DFT results

- MnFe2O4 [P3m1]: r2SCAN+U theoretical min. direct gap 1.10 eV
- monoclinic Ge1 Ir6 [#12]: r²SCAN heat of formation 0.0 eV per atom
- In4SnSb2Se [I-42m]: r2SCAN+rVV10 compression modulus 44 GPa
- orthorhombic aluminium orthophosphate (AlPO4) [#74], (101)-oriented surface: r²SCAN surface energy per unit area 0.3 J/m^2
- trigonal Ca11 Fe2 O14 [#164]: r2SCAN+U mean atomic volume 13 Å³/atom
- triclinic Bi1 Ca1 O5 P1 [#2]: HSE06 theoretical min. direct gap 4.91 eV
- (0001)-oriented rhombohedral As1 Cd1 Cs4 Hg1 P1 surface [#160]: r²SCAN surface energy per unit area 0.2 J/m^2
- monoclinic Bi2 Cr1 S6 Sb1 [#11]: r²SCAN volumetric mass density 5.38 g cm⁻³, E_compound − E_competing phases 25 meV per atom, E_coh 3.37 eV per atom
- rhombohedral Ba6 Lu6 O42 Rb8 Sn1 Te7 [#148]: r²SCAN heat of formation -2.4 eV per atom
- (001)-oriented tetragonal Cs2 Mg1 Te2 surface [#115]: r2SCAN+rVV10 surface energy per unit area 0.2 J/m^2
- LaTh3Co2C4H2 [C2]: r²SCAN compression modulus 131 GPa
- orthorhombic O6 Si1 Ti2 [#62]: r²SCAN volumetric mass density 3.72 g cm⁻³, E_compound − E_competing phases 70 meV per atom, E_coh 6.61 eV per atom
- monoclinic Cu1 S2 Y1 [#14]: the RPA on a reaction (on r2SCAN's orbitals) average discharge voltage to a 0.05 V cutoff vs. Li metal (RPA) 0.80 V
- SrCeMnCrO6 [Pc]: r2SCAN+U net spin moment 0.0 μB per atom
- trigonal Ge2 Li2 Mo9 O24 Y2 [#156]: r2SCAN+rVV10 volumetric mass density 5.56 g cm⁻³, E_compound − E_competing phases 60 meV per atom, E_coh 5.95 eV per atom, DOS at E_F 0.21 per eV per atom
- A15 Nb3Ga [Pm-3n], (100) surface: r²SCAN surface energy per unit area 2.2 J/m^2
- orthorhombic C1 O2 Ti2 [#58]: r2SCAN+rVV10 heat of formation -2.2 eV per atom
- hexagonal C1 Zr3 [#194]: r²SCAN volumetric mass density 6.30 g cm⁻³, E_compound − E_competing phases 53 meV per atom, E_coh 6.67 eV per atom, DOS at E_F 0.50 per eV per atom
- tetragonal Ge3 W4 [#129]: r²SCAN volumetric mass density 14.81 g cm⁻³, E_compound − E_competing phases 96 meV per atom, E_coh 6.12 eV per atom, DOS at E_F 0.21 per eV per atom
- CaMnHf2Se6 [P212121]: r²SCAN mean atomic volume 25 Å³/atom
- hexagonal Ir2 Sc1 [#194]: r²SCAN heat of formation -0.8 eV per atom; vs experimental value: Ir2 Sc1 (Fd-3m): formation enthalpy = -198.9 kJ/mol, or -0.6872 eV/atom (powder, direct synthesis calorimetry)
- monoclinic Ga2 Ge1 O5 [#10]: r²SCAN mean atomic volume 10 Å³/atom
- tetragonal P1 Rh1 Sc1 [#129]: r²SCAN net spin moment 0.0 μB per atom
- cubic Ru1 Ti2 Zr1 [#216]: r²SCAN volumetric mass density 6.96 g cm⁻³, E_compound − E_competing phases 142 meV per atom, E_coh 5.63 eV per atom, DOS at E_F 0.74 per eV per atom
- rhombohedral Al2 Au1 Cu1 Ga2 [#166]: r²SCAN mean atomic volume 17 Å³/atom
- (01-15)-oriented rhombohedral Ge1 La2 Ru3 surface [#166]: GGA-PBEsol surface energy per unit area 1.5 J/m^2
- monoclinic Ni1 O4 Te1 [#14]: HSE06 site magnetic moment (max.) 1.72 μ_B, spontaneous magnetization 0.00 T, energy change from FM to the most stable non-FM ordering -13 meV per magnetic atom
- rhombohedral Fe1 Mn2 O6 Ru1 [#146]: r2SCAN+U compression modulus 162 GPa
- Ni2Pd3 [I4/mmm]: r²SCAN volumetric mass density 10.86 g cm⁻³, E_compound − E_competing phases 27 meV per atom, E_coh 4.31 eV per atom, DOS at E_F 1.05 per eV per atom
- monoclinic Ni1 O6 Si1 Y2 [#15]: r2SCAN+U site magnetic moment (max.) 1.63 μ_B, spontaneous magnetization 0.00 T, energy change from FM to the most stable non-FM ordering -47 meV per magnetic atom
- rhombohedral Ge10 Mg11 Mn7 Ni2 O40 [#166]: r²SCAN heat of formation -2.2 eV per atom
- orthorhombic Ge1 Mn2 Se5 [#20]: r2SCAN+rVV10 mean atomic volume 24 Å³/atom